DFT results

Compound; Symmetry; Theory; Result; measured
Ga2SbBi; R3m; PBEsol; "volumetric mass density 6.487 g cm⁻³; average nearest-neighbor distance 2.672 Å; unit cell dimension a 4.397 Å; c-axis lattice parameter 21.57 Å; Ga–neighbour distance averaged over the 4 closest atoms 2.694 Å"; -
hexagonal NiFe; P-6m2, No. 187; SevenNet-l3i5 (machine-learned potential); volume 11.2 Å³/atom; NiFe (P4/mmm): volume 11.49 Å³/atom (diffraction)